| compound | space group | system | functional | V/N [Å³/atom] | experimental value |
|---|---|---|---|---|---|
| β-tin Ge | I41/amd | - | GFN1-xTB (tight binding) | 19.2 | Ge (Fd-3m): volume = 22.63 Å³/atom (298 K, diffraction) |
| monoclinic titanium(II) oxide | C2/m | -3% (001) biaxial strain | GGA-PBE | 10.5 | unstrained TiO (C2/m): volume = 10.80 Å³/atom (diffraction) |
| rutile germanium oxide | - | - | r2SCAN meta-GGA | 9.3 | volume = 9.23 Å³/atom (diffraction) |
| Cu2BiSbS4 | P21/m | -1.2% [010] uniaxial strain | GGA-PBE | 21.8 | - |
| In2AlGaAs4 | P3m1 | external pressure of 3 GPa | GGA-PBEsol | 24.4 | - |
| Ti2NbN3 | P-3m1 | - | AM05 | 9.8 | - |
| CsCo2F5 | Imma | - | PBE+U | 17.1 | - |
| NbMoN2 | P-6m2 | external pressure of 15 GPa | GGA-PBEsol | 9.8 | - |
| Li2NiTiS4 | P2/m | -2% uniaxial strain along [001] | PET-OMat-S (machine-learned potential) | 15.7 | - |
| hexagonal La2O3 | P-3m1 | at 9 GPa | GGA-PBEsol | 14.9 | La2O3 (Ia-3) at ambient pressure: volume = 18.62 Å³/atom (diffraction) |
| CuCd4As3 | P-6m2 | at 6 GPa | GGA-PBEsol | 19.4 | - |
| Ge2CSe6 | C222 | external pressure of 1.5 GPa | SevenNet-0 (machine-learned potential) | 30.9 | - |